{"compound": "Gd2Ge2O7", "space_group": "P41212", "method": "HSE06 hybrid DFT", "calculated VBM–CBM gap [eV]": 5.67}
{"compound": "hexagonal Te", "space_group": "P6₃mc, #186", "method": "HSE06 hybrid DFT", "calculated VBM–CBM gap [eV]": 0.37, "lab value": "Te (P3221): band gap = 0.33 eV"}
{"compound": "tetragonal VWO₄", "space_group": "I4₁md, #109", "method": "GW (G₀W₀@HSE06)", "calculated VBM–CBM gap [eV]": 1.33}
{"compound": "hexagonal Zr₃RhAu₂Zn₃", "space_group": "P-62m, #189", "method": "r2SCAN meta-GGA", "calculated VBM–CBM gap [eV]": 0.00}
{"compound": "tetragonal Pd₉Bi₂Te", "space_group": "P4/mmm, #123", "method": "HSE06 hybrid DFT", "calculated VBM–CBM gap [eV]": 0.00}
{"compound": "Tl2ScIO8", "space_group": "Cmmm", "method": "HSE06 hybrid DFT", "calculated VBM–CBM gap [eV]": 1.67}
{"compound": "orthorhombic Sm₂Cu₃As₃", "space_group": "Pnma, #62", "method": "r2SCAN meta-GGA", "remark": "4f levels left out", "calculated VBM–CBM gap [eV]": 0.00}
{"compound": "trigonal Ca₆Au₂N₃Cl", "space_group": "P-3m1, #164", "method": "HSE06 hybrid DFT", "calculated VBM–CBM gap [eV]": 1.45}
{"compound": "orthorhombic LaGaOS₂", "space_group": "Pca2₁, #29", "method": "r2SCAN meta-GGA", "calculated VBM–CBM gap [eV]": 2.88, "lab value": "LaGaOS2 (Pbcm): band gap = 3.0 eV (diffuse reflectance)"}
{"compound": "monoclinic SrHgRe₂O₈", "space_group": "C2/m, #12", "method": "r2SCAN+rVV10", "calculated VBM–CBM gap [eV]": 2.84}
{"compound": "orthorhombic YMgNi₁₀", "space_group": "Pmmm, #47", "method": "r2SCAN meta-GGA", "calculated VBM–CBM gap [eV]": 0.00}
{"compound": "BaSrZn2O2Se2", "space_group": "P3m1", "method": "HSE06 hybrid DFT", "calculated VBM–CBM gap [eV]": 3.14}
{"compound": "monoclinic C₅H₈IN₃", "space_group": "P2₁/c, #14", "method": "HSE06 hybrid DFT", "calculated VBM–CBM gap [eV]": 2.76}
{"compound": "tetragonal MnIn₂F₄", "space_group": "I4/mmm, #139", "method": "HSE06 hybrid DFT", "calculated VBM–CBM gap [eV]": 3.11}
{"compound": "orthorhombic AgTe₂", "space_group": "Pnnm, #58", "method": "HSE06 hybrid DFT", "calculated VBM–CBM gap [eV]": 0.00}
{"compound": "rhombohedral BiSb₃Te₆", "space_group": "R-3m, #166", "method": "GW (G₀W₀@r2SCAN)", "calculated VBM–CBM gap [eV]": 0.56, "lab value": "BiSb3Te6 (alloy, R-3m): band gap = 0.17 eV (FTIR absorption edge)"}
{"compound": "cubic Fr₂NaAmF₆", "space_group": "Fm-3m, #225", "method": "HSE06 hybrid DFT", "calculated VBM–CBM gap [eV]": 3.64}
{"compound": "monoclinic Tl₂CdUBr₈", "space_group": "P2/m, #10", "method": "HSE06 hybrid DFT", "calculated VBM–CBM gap [eV]": 2.73}
{"compound": "tetragonal Y₂MnRh₄As₃", "space_group": "P-4m2, #115", "method": "HSE06 hybrid DFT", "calculated VBM–CBM gap [eV]": 0.00}
{"compound": "anti-Ruddlesden–Popper Ba4As2O", "space_group": "I4/mmm", "method": "GW (G₀W₀@r2SCAN)", "calculated VBM–CBM gap [eV]": 1.62}
{"compound": "rhombohedral RhPd₂Sn₄", "space_group": "R-3m, #166", "method": "r2SCAN meta-GGA", "calculated VBM–CBM gap [eV]": 0.00}
{"compound": "orthorhombic ZnO", "space_group": "Pnma, #62", "method": "HSE06 hybrid DFT", "calculated VBM–CBM gap [eV]": 2.58, "lab value": "ZnO (P63mc): band gap = 3.2 eV (300 K)"}
{"compound": "PaNCl", "space_group": "Pmmn", "method": "HSE06 hybrid DFT", "calculated VBM–CBM gap [eV]": 1.35}
{"compound": "hexagonal Sr₃Ga₄Al₂", "space_group": "P-6m2, #187", "method": "r2SCAN meta-GGA", "calculated VBM–CBM gap [eV]": 0.00}